DFT results

## CoRb2F6 (space group Fm-3m, cubic), -3.6% uniaxial strain along [001]
r2SCAN+rVV10 results
V/N: 16 Å³ per atom
measured: unstrained CoRb2F6 (Fm-3m): volume = 16.82 Å³/atom (diffraction)

## NbZr2HfTe8 (space group C2/m, monoclinic)
r2SCAN+rVV10 results
V/N: 30 Å³ per atom

## ordered Cd0.4Hg0.2Mg0.4S0.8Se0.2 (space group Imm2, orthorhombic)
DFT-PBEsol results
V/N: 20 Å³ per atom

## AlIn3NAs3 (space group P3m1, trigonal)
DFT-PBEsol results
V/N: 23 Å³ per atom